Computed values

When Mo4SSeTe6 (P3m1) is calculated with r²SCAN+rVV10, the volume is 24.0 Å³ per atom.

When Rb2CaZnF6 (P4/mmm, #123) is calculated with PET-MAD-S 1.6 (machine-learned potential), the lowest optical phonon at the zone centre (negative if imaginary) is 72.05 cm⁻¹.

We ran rev-vdW-DF2 on rock-salt nickelous oxide (remark: not the ground state) and found that its net moment is 0.62 μB per atom.

We ran rev-vdW-DF2 on Zn2SSe (Amm2) and found that its energy of formation is -0.44 eV per atom.

We ran DFT-r2SCAN on Ti2NbAl9 (C2/m, #12) and found that its lattice constant a is 13.79 Å, its lattice constant b is 5.404 Å, its lattice constant c is 5.072 Å, its density is 3.812 g/cm³, its mean distance to the nearest neighbour is 2.694 Å and its β of the conventional cell is 96.20 °.

We ran DFT-PBEsol on Mo3SiC4 (P-43m, #215) and found that its volume is 12.0 Å³ per atom.

We ran PET-OMat-S (machine-learned potential) on CeHfN2 (P4/mmm, #123) (remark: without LO-TO splitting) and found that its top optical phonon is 449 cm⁻¹.

We ran PET-MAD-S 1.6 (machine-learned potential) on Zr2Nb3C2N3 (I4mm) and found that its bulk modulus is 236 GPa.

We ran CHGNet 0.3.0 (machine-learned potential) on NaSbTe2 (R-3m) (+1.2% uniaxial strain along [0001]) and found that its energy relative to the unstrained cell is 0.088 meV/atom and its uniaxial stress, positive in tension is 0.076 GPa.

We ran DFT-r2SCAN on a two-dimensional (2D) nanosheet of BaBi2Te4 and found that its calculated band gap is 1.41 eV.

When MgMnZr2O6 (R3, #146) is calculated with PBE+U, the lattice constant a is 5.428 Å and the lattice constant c is 14.41 Å.

When rock-salt columbium carbide is calculated with revPBE, the volume is 11.4 Å³ per atom. As measured, NbC (Fm-3m) has a volume of 11.16 Å³/atom (diffraction).

We ran SevenNet-0 (machine-learned potential) on In2AlGaS6 (P-6m2, #187) and found that its bulk modulus is 72 GPa.

We ran DFT-PBEsol on SnCdSeTe (Pm, #6) (lattice fixed to that of SnGeSeTe) and found that its mean distance to the nearest neighbour is 2.871 Å and its mean distance from the Cd site to its first shell of neighbours is 2.771 Å.

When LiAlCl4 (P-42c) is calculated with DFT-PBE, the volume is 27.8 Å³ per atom. Experiment gives LiAlCl4 (P21/c) a volume of 24.63 Å³/atom (diffraction).

When TaNbNi2Si4 (Pmmm, #47) (external pressure of 2.5 GPa) is calculated with DFT-PBE, the calculated band gap is 0.00 eV.

When θ-tantalum(III) nitride (external pressure of 9 GPa) is calculated with DFT (LDA), the volume is 10.2 Å³ per atom. Measurements on TaN (P-6m2) at ambient pressure find a volume of 10.78 Å³/atom (diffraction).

We ran DFT-HSE06 on SnGeO2 (Cmc21, #36) (external pressure of 1 GPa) and found that its calculated smallest direct gap is 2.823 eV.

We ran PBEsol+D3 on In3GaSbAs3 (Pmm2, #25) (remark: doubtful: it includes the strain energy of another functional's geometry) and found that its energy of formation is -0.16 eV per atom.

We ran DFT-PBEsol on InAlN2 (R-3m, #166) (remark: without LO-TO splitting) and found that its top optical phonon is 607 cm⁻¹.

We ran MEAM (force field) on MnFeCo6 (P4/mmm) (-2.4% uniaxial strain along [110]) and found that its volume is 11.1 Å³ per atom.

When GeBi3GaSe7 (P3m1) is calculated with rVV10, the energy of formation is -0.34 eV per atom.

We ran PET-OMat-S (machine-learned potential) on Hf3Mn (P4/mmm) (remark: without LO-TO splitting) and found that its top optical phonon is 173 cm⁻¹.

We ran DFT-PBEsol on Cr2NbMoN4 (P3m1, #156) (+0.5% equibiaxial strain in (0001)) and found that its strain normal to the (0001) plane is -0.237 %.

When Ta5VN6 (P-62m) is calculated with SevenNet-l3i5 (machine-learned potential), the volume is 11.3 Å³ per atom.

We ran CHGNet 0.3.0 (machine-learned potential) on face-centered cubic iridium and found that its shear modulus (Hill average) is 76.30 GPa, its Young's modulus (Hill average) is 213.4 GPa, its elastic constant C11 is 432.1 GPa, its elastic constant C12 is 309.5 GPa, its elastic constant C44 is 88.30 GPa and its Poisson's ratio (Hill average) is 0.399. When Ir (Fm-3m) is measured, the shear modulus is 209 GPa (polycrystal, 298 K), the Young's modulus is 530 GPa (fcc, 298 K, annealed), the C11 is 580 GPa (single crystal, 300 K), the C12 is 242 GPa (single crystal, 300 K), the C44 is 256 GPa (single crystal, 300 K) and the Poisson's ratio is 0.26 (fcc, 298 K, annealed).

We ran PBE+D4 on BaCuGaP2 (I-4m2, #119) (+3.38% [100]/[001] shear strain) (remark: doubtful) and found that its density of states within about 0.2 eV of the Fermi level is 0.090 states/eV per atom.

We ran optB88-vdW on Cd4As2Se (P-6m2, #187) and found that its energy of formation is -0.16 eV per atom.

When Au4VO4 (I-42m) (+2% uniaxial strain along [001]) is calculated with DFT-PBEsol, the mean transverse strain is -0.767 %.

We ran PW91 on RhCuAl2 (C2/m) and found that its volume is 14.1 Å³ per atom.

When CuNiSe2 (P3m1, #156) is calculated with DFT-PBE, the energy of formation is -0.14 eV per atom.

We ran DFT-PBE on sodium metaniobate (R3m, #160) (-0.75% equibiaxial strain in (0001)) and found that its calculated smallest direct gap is 3.387 eV. When unstrained NaNbO3 (Pbcm) is measured, the smallest direct gap is 4.45 eV (295 K, spectroscopic ellipsometry).